Calculated properties

As measured, As2 Ge1 Zn1 (I-42d) has a volume of 22.40 Å³/atom (diffraction). PBEsol predicts that As2 Ge1 Zn1 (Pna2₁, orthorhombic) has an atomic volume of 22.3 A^3/atom.
HSE06 gives As2 Cr1 (C2/m, monoclinic) (+4.5% uniaxial strain parallel to [001]) an atomic volume of 15.1 A^3/atom.